crystal & symmetry & system & functional & remark & result & lab value \\
\hline
V-Rh-Pd compound V2RhPd & P4/mmm, No. 123 & - & HSE & - & density of states within about 0.2 eV of the Fermi level 0.664 states/eV per atom; mean Fermi velocity 5.081 10⁵ m/s & - \\
BaIrF6 (barium iridium fluoride) & R-3m, No. 166 & -3% strain applied along the [11-20] axis & GGA-PBEsol & - & density of states within about 0.2 eV of the Fermi level 0.920 states/eV per atom; spin polarisation near the Fermi level -97.85 %; largest spin moment on one atom 0.687 μB; energy relative to the unstrained cell 2.650 meV/atom; uniaxial stress, positive in tension -1.665 GPa & - \\
Pd5ZnSb (palladium zinc antimonide) & P4/mmm, No. 123 & - & BEEF-vdW & doubtful & density of states within about 0.2 eV of the Fermi level 0.415 states/eV per atom & - \\
Rh-Ag compound Rh5Ag3 & Pmm2, No. 25 & at the lattice parameters of Co5Ag3 & AM05 & - & density of states within about 0.2 eV of the Fermi level 1.238 states/eV per atom & - \\
AlCoNi2C (aluminum cobalt nickel carbide) & P4/mmm, No. 123 & - & r²SCAN & - & density of states within about 0.2 eV of the Fermi level 0.421 states/eV per atom; spin polarisation near the Fermi level -16.97 %; largest spin moment on one atom 1.131 μB & - \\
TiCo4Pt3 & I4/mmm & at 9 GPa & LAK & doubtful & density of states within about 0.2 eV of the Fermi level 0.783 states/eV per atom; spin polarisation near the Fermi level -43.12 %; largest spin moment on one atom 1.961 μB & - \\
In2Al3N4P & I-4m2 & on the lattice of Ga2Al3N4P & TM & - & density of states within about 0.2 eV of the Fermi level 0.048 states/eV per atom & - \\
Ti-Co-Pt-Zn compound TiCoPtZn & F-43m, No. 216 & at the lattice parameters of TiCoNiZn & r²SCAN & - & density of states within about 0.2 eV of the Fermi level 0.298 states/eV per atom; mean Fermi velocity 4.235 10⁵ m/s; spin polarisation near the Fermi level 87.68 %; shear modulus (Hill average) 98.43 GPa; Young's modulus (Hill average) 267.9 GPa; elastic constant C11 381.7 GPa & - \\
Ta-Pd compound TaPd & P4/nmm, No. 129 & - & HSE & - & density of states within about 0.2 eV of the Fermi level 0.359 states/eV per atom; mean Fermi velocity 6.082 10⁵ m/s; shear modulus (Hill average) 90.05 GPa; Young's modulus (Hill average) 238.1 GPa; elastic constant C11 297.9 GPa; elastic constant C12 213.3 GPa & - \\
In4C3 (indium carbide) & R-3m, No. 166 & - & TM & - & density of states within about 0.2 eV of the Fermi level 0.039 states/eV per atom & - \\
TaTiSi2 & R-3m & on the lattice of TaMoSi2 & GGA-PBEsol & - & density of states within about 0.2 eV of the Fermi level 0.585 states/eV per atom; mean Fermi velocity 4.196 10⁵ m/s & - \\
UAl2 & Fd-3m & +3% uniaxial strain along [001] & TM & - & density of states within about 0.2 eV of the Fermi level 1.665 states/eV per atom; spin polarisation near the Fermi level 45.92 %; largest spin moment on one atom 2.318 μB; energy relative to the unstrained cell 9.772 meV/atom; uniaxial stress, positive in tension 5.508 GPa & - \\
Ge & R-3m, No. 166 & - & r²SCAN & - & density of states within about 0.2 eV of the Fermi level 0.444 states/eV per atom; mean Fermi velocity 14.57 10⁵ m/s & - \\
BaCdZn2 & R3m & - & DFT-LDA & - & density of states within about 0.2 eV of the Fermi level 0.743 states/eV per atom; mean Fermi velocity 4.249 10⁵ m/s & - \\
Ca3TaO6 (calcium tantalum oxide) & C2/m, No. 12 & - & rSCAN & - & density of states within about 0.2 eV of the Fermi level 0.976 states/eV per atom & - \\
V2GaB (vanadium gallium boride) & P6_3/mmc, No. 194 & at the lattice parameters of V2GaC & v2-sregTM & - & density of states within about 0.2 eV of the Fermi level 0.325 states/eV per atom & - \\
RbMnSb (rubidium manganese antimonide) & P4/nmm, No. 129 & at the lattice parameters of RbMnBi & GGA-PBEsol & - & density of states within about 0.2 eV of the Fermi level 0.689 states/eV per atom; spin polarisation near the Fermi level -22.81 %; largest spin moment on one atom 3.871 μB; magnetocrystalline anisotropy per volume (positive for an easy axis) 0.270 MJ/m³; orbital moment of the most magnetic element 0.051 μB & unstrained RbMnSb (P4/nmm): ordered moment = 4.22 μB (for Mn, at 9.9 K, by neutron diffraction) \\
L12 PtNi3 & - & +3% strain applied along the [110] axis & DFT-LDA & - & density of states within about 0.2 eV of the Fermi level 1.721 states/eV per atom; mean Fermi velocity 2.438 10⁵ m/s; spin polarisation near the Fermi level -59.24 %; largest spin moment on one atom 0.651 μB & - \\
Pb2MnWO6 (lead manganese tungsten oxide) & Fm-3m, No. 225 & - & WC & - & density of states within about 0.2 eV of the Fermi level 0.220 states/eV per atom; spin polarisation near the Fermi level 32.50 %; largest spin moment on one atom 4.159 μB & - \\
Nb-Co-In compound Nb2Co2In & P4/mbm, No. 127 & +3% strain applied along the [100] axis & GAM & - & density of states within about 0.2 eV of the Fermi level 0.830 states/eV per atom; energy relative to the unstrained cell 7.576 meV/atom; uniaxial stress, positive in tension 5.254 GPa & - \\
Co-Sn compound Co7Sn & Fm-3m, No. 225 & at the lattice parameters of Rh7Sn & GGA-PBEsol & - & density of states within about 0.2 eV of the Fermi level 1.820 states/eV per atom; spin polarisation near the Fermi level -75.63 %; largest spin moment on one atom 1.988 μB & - \\
TiCoPtAl & Pmma & +1.5% uniaxial strain along [010] & r2SCAN-L & - & density of states within about 0.2 eV of the Fermi level 0.711 states/eV per atom & - \\
La2Au3Al4Ge & P-4m2 & -3% uniaxial strain along [100], other dimensions held & r2SCAN-L & - & density of states within about 0.2 eV of the Fermi level 0.373 states/eV per atom & - \\
Hf6Ga2Ge & P4/mmm & - & DFT-LDA & - & density of states within about 0.2 eV of the Fermi level 1.004 states/eV per atom & - \\
Ni3AuIn2 & P6/mmm & - & r²SCAN & - & density of states within about 0.2 eV of the Fermi level 0.730 states/eV per atom & - \\
AsS2 & P6_3/mmc, No. 194 & - & r2SCAN+D3(BJ) & doubtful: it relaxed to a cell whose proportions differ from the given one's by over 8% & density of states within about 0.2 eV of the Fermi level 0.495 states/eV per atom; energy relative to the P21 structure 461.1 meV/atom & - \\
Co-Ag compound CoAg & R-3m, No. 166 & (0001)-plane biaxial strain: +0.8% & HSE & doubtful: the cells may be in different spin or electronic states, so their differences needn't come from the stated change & density of states within about 0.2 eV of the Fermi level 0.281 states/eV per atom; spin polarisation near the Fermi level -21.83 %; largest spin moment on one atom 1.945 μB & - \\
PrCO & C2/m & on the lattice of LaCO & PBEsol+SOC & - & density of states within about 0.2 eV of the Fermi level 2.025 states/eV per atom; largest spin moment on one atom 1.822 μB; largest orbital moment on one atom, in size 1.568 μB & - \\
β1-Cu3Al & Fm-3m & +1.5% biaxial strain in the (110) plane, other dimensions held & GGA-PBEsol & - & density of states within about 0.2 eV of the Fermi level 0.270 states/eV per atom; mean Fermi velocity 11.72 10⁵ m/s; energy relative to the unstrained cell 5.401 meV/atom; mean in-plane stress, positive in tension 4.993 GPa & - \\
NdIrAs (neodymium iridium arsenide) & I4_1md, No. 109 & at the lattice parameters of NdIrP & MS-B86bl & - & density of states within about 0.2 eV of the Fermi level 0.686 states/eV per atom; spin polarisation near the Fermi level 20.07 %; largest spin moment on one atom 2.815 μB & - \\
Cu8SnGe (copper tin germanide) & P422, No. 89 & +0.5% strain applied along the [110] axis & DFT-LDA & - & density of states within about 0.2 eV of the Fermi level 0.250 states/eV per atom & - \\
sudovikovite (PtSe2) & - & +1% strain applied along the [11-20] axis & r2SCAN+rVV10 & - & density of states within about 0.2 eV of the Fermi level 0.182 states/eV per atom; mean Fermi velocity 3.569 10⁵ m/s & - \\